Simulation summary

- Mg2Ge, (111) slab, t ≈ 11 Å, outermost Mg atoms replaced with Sn: GGA-PBEsol vacuum work function 3.96 eV
- L12 Pd3Sn (space group Pm-3m), (111) surface, 11.5 Å film: r²SCAN vacuum work function 4.70 eV
- ScInN2 (space group R-3m), (11-20) surface, 4.9 Å film: LDA vacuum work function 4.07 eV
- Pd (space group Fm-3m), (111) surface, 13.4 Å film: GGA-PBE vacuum work function 5.21 eV [expt.: work function = 5.68 eV (single crystal, (111) face, photoelectron threshold yield in ultrahigh vacuum)]
- WTiO4(010) surface (space group Cmmm), 6.9 Å thin film: LDA vacuum work function 5.56 eV
- Co(111) surface (space group Fd-3m), 5.6 Å thin film: r²SCAN+rVV10 vacuum work function 5.03 eV [expt.: Co (phase not stated): work function = 5 eV (typical literature value)]
- Ti2NbAl3 (space group P-3m1), (10-10) surface, 3.9 Å film: GGA-PBE vacuum work function 4.07 eV
- Fe2O3(0001) surface (space group R-3c), 8.8 Å thin film: GGA-PBE vacuum work function 3.76 eV [expt.: Fe2O3 (α, R-3c): work function = 5.4 eV (single crystal, (0001) face, polished and annealed)]
- GeAsSe, Al substituting for Ge (site 2 of 2) in a sheet, 1 in every 8 substituted: GGA-PBE vacuum work function 5.51 eV
- RuCoPtNi(110) surface (space group P4mm), 7.4 Å thin film: GGA-PBEsol vacuum work function 5.19 eV
- PdNiSi2(100) surface (space group P21), 4.5 Å thin film: WC vacuum work function 4.79 eV
- AlTaCSi (space group R3m), (11-20) surface, 7.6 Å film: GGA-PBE vacuum work function 4.08 eV
- SnSSe, F substituting for S in a sheet, 8.33% F: GGA-PBE (remark: doubtful) vacuum work function 5.19 eV
- FeB-type YNi(001) surface, 5.5 Å thin film: GGA-PBE vacuum work function 2.98 eV
- HfTiSi4 (space group C2/m), (001) surface, 14.5 Å film: GGA-PBE vacuum work function 4.24 eV
- PtCuAl4(100) surface (space group I422), 9.2 Å thin film: GGA-PBE vacuum work function 4.16 eV
- Rh2Cu (space group I4/mcm), (101) surface, 9.1 Å film: GGA-PBE vacuum work function 4.64 eV
- MoReS2Se2 (space group Cm), 2D sheet, layer number N = 1: PBE+D3(BJ) vacuum work function 4.31 eV
- NbN, (10-10) slab, t ≈ 10 Å, outermost Nb atoms replaced with Ta: GGA-PBEsol vacuum work function 4.16 eV
- InGaBi2, (001) film, about 15 Å thick: LDA vacuum work function 4.66 eV
- MnFe2Co(110) surface (space group P4mm), 8.0 Å thin film: rev-vdW-DF2 vacuum work function 4.97 eV
- RbLi4La(11-20) surface (space group P6/mmm), 7.8 Å thin film: PW91 vacuum work function 2.69 eV
- TiCoSi(010) surface (space group Pnma), 5.5 Å thin film: GGA-PBEsol vacuum work function 4.56 eV
- BC17, 2D sheet: HSE vacuum work function 5.32 eV
- FePd (space group R-3m), (10-10) surface, 3.9 Å film: GGA-PBEsol vacuum work function 4.68 eV
- MnSi2(101) surface (space group I4/mcm), 7.2 Å thin film: r²SCAN (remark: doubtful) vacuum work function 4.72 eV
- TiMoP2(010) surface (space group Imm2), 4.9 Å thin film: r²SCAN vacuum work function 4.45 eV
- PtCdSb3 (space group I4mm), 2D sheet, 3-layer-thick film: PBE+D3(BJ) (remark: doubtful) vacuum work function 4.33 eV
- ordered GaTe0.5Se0.25S0.25, Ge substituting for Ga (next to 1 Ga, 1 S and 2 Te) in a sheet, doped with 6.25% germanium: GGA-PBEsol vacuum work function 4.06 eV
- YN, (001) slab, t ≈ 15 Å, outermost Y atoms replaced with Ti: GGA-PBEsol (remark: doubtful) vacuum work function 3.55 eV
- NaBiS2, (11-20) slab, ~8 Å slab cut parallel to {110} of the cubic parent structure, with Ti occupying the outermost Bi sites: HSE vacuum work function 3.54 eV
- SiC(010) surface (space group Cm), 4.2 Å thin film: GGA-PBE vacuum work function 4.35 eV [expt.: SiC (6H, P63mc): work function = 4.7 eV (300 K, n-type)]